Calculated properties

compound & space group & system & theory & result & expt. \\
\hline
Ba3YInSb4 & C2, No. 5 & - & DFT (r2SCAN) & average volume per atom 40.5 Å³/atom & - \\
SnWO5 & P4/nmm & - & r2SCAN+rVV10 & mass per unit volume 6.67 g/cm³; E$_{hull}$ (compound itself excluded from the hull) 206 meV/atom; E$_{coh}$ 5.69 eV per atom & - \\
cubic NaNbO$_{3}$ & Fd-3m & compare: structure & LDA against the same structure relaxed again & ΔE (LDA) relative to the lower-lying structure reported for this attempt 129 meV/atom & - \\
Pd3Pb & Pm-3m & - & DFT (r2SCAN) & average volume per atom 16.9 Å³/atom & volume 16.16 Å³/atom (diffraction) \\
trigonal Ca$_{3}$As$_{2}$ & P-3m1 & - & r2SCAN+rVV10 & average volume per atom 28.0 Å³/atom & - \\
monoclinic ordered ThHf$_{0.5}$Zr$_{1.5}$Se$_{3}$S$_{3}$ & Pm & - & r2SCAN+rVV10 & ΔE$_{f}$ -1.77 eV per atom & - \\
ZrWC2 & R-3m & (10-14) surface & DFT (r2SCAN) & workfunction 3.40 eV & - \\
Ca3RuO5 & P21 & - & DFT (r2SCAN) & mass per unit volume 4.26 g/cm³; E$_{hull}$ (compound itself excluded from the hull) 51 meV/atom; E$_{coh}$ 5.50 eV per atom & - \\